{"compound": "KNO2", "space_group": "Amm2", "method": "PBEsol", "volume [Å³ per atom]": 15.7, "lab value": "KNO2 (Cm): volume = 18.41 Å³/atom (diffraction)"}
{"compound": "B2 ruthenium aluminide", "space_group": "Pm-3m", "method": "AM05", "volume [Å³ per atom]": 13.2, "lab value": "volume = 13.39 Å³/atom (diffraction)"}
{"compound": "AgCuGa2O4", "space_group": "P-6m2", "system": "at 4.5 GPa", "method": "MACE-MPA-0 (machine-learned potential)", "volume [Å³ per atom]": 11.6}
{"compound": "beryllium oxide (BeO)", "space_group": "I4/m", "method": "LDA", "volume [Å³ per atom]": 7.8, "lab value": "BeO (P63mc): volume = 6.90 Å³/atom (diffraction)"}
{"compound": "RuCoNiAl3", "space_group": "P4mm", "system": "ε_biax = +1% in the (001) plane", "method": "HSE12", "volume [Å³ per atom]": 12.2}
{"compound": "Sc3Au2Zn", "space_group": "P4/mmm", "method": "HSE06", "volume [Å³ per atom]": 19.3}
{"compound": "MgCdZn3Te5", "space_group": "R3m", "method": "r2SCAN+D3(BJ)", "volume [Å³ per atom]": 30.3}
{"compound": "Ti4S5O", "space_group": "C2", "method": "SevenNet-l3i5 (machine-learned potential)", "volume [Å³ per atom]": 16.6}
{"compound": "MgZn4HgO6", "space_group": "C2", "method": "HSE06", "volume [Å³ per atom]": 10.5}
{"compound": "Ba3Sb2O8", "space_group": "R-3m", "system": "ε_biax = -1.2% in the (0001) plane", "method": "PBEsol+D3", "volume [Å³ per atom]": 16.7}
{"compound": "RbTl2NbSe4", "space_group": "I-42m", "method": "PET-MAD-S 1.6 (machine-learned potential)", "volume [Å³ per atom]": 32.8}
{"compound": "Co2AlSi2", "space_group": "P-3m1", "method": "MACE-MPA-0 (machine-learned potential)", "volume [Å³ per atom]": 12.4}